First-principles data

crystal & symmetry & expt. & theory & E_form [eV atom⁻¹] \\
\hline
LiFePO4 & Pnma & formation enthalpy -1616 kJ/mol (triphylite, 298 K) & BEEF-vdW & -1.98 \\
c-BN & - & formation enthalpy -266.8 kJ/mol (cubic (c-BN), 298 K, fluorine combustion calorimetry) & r2SCAN+rVV10 & -1.39 \\
cotunnite (PbCl2) & Pnma & formation enthalpy -359.4 kJ/mol (298 K) & revPBE & -1.15 \\
Co3Lu & R-3m & - & RPBE & -0.20 \\
green phase CuGd2BaO5 & - & - & PBE & -2.63 \\
CaSiN2 & Pbca & - & r2SCAN-L & -1.32 \\
Cs2AgSbCl6 double perovskite & Fm-3m & - & LAK & -1.63 \\
Tl6SeI4 & P4/mnc & formation enthalpy -609.7 kJ/mol, or -0.5745 eV/atom (298 K, EMF) & r2SCAN+D3 & -0.67 \\
Na2B8O13 & P21/c & formation enthalpy -1413.2 kcal/mol (298 K) & LDA & -2.68 \\
HgCs2Se2 & Pbam & - & BEEF-vdW & -0.90 \\
SrAl2O4 & P21 & formation enthalpy -554.98 kcal/mol, or -3.438 eV/atom (298 K) & r2SCAN+D4 & -3.35 \\
Cu4O3 & I41/amd & - & PBE & -0.49 \\
AlSb & F-43m & formation enthalpy -50.2 kJ/mol, or -0.26 eV/atom & BLYP & -0.39 \\
NiTa2S5 & Cmcm & - & PBE & -0.95 \\
rock salt VO & Fm-3m & formation enthalpy -431.7 kJ/mol (298 K, Kubaschewski thermochemical tables) & PBE & -1.66 \\
MnTbO3 & Pnma & - & PBE0 & -2.88 \\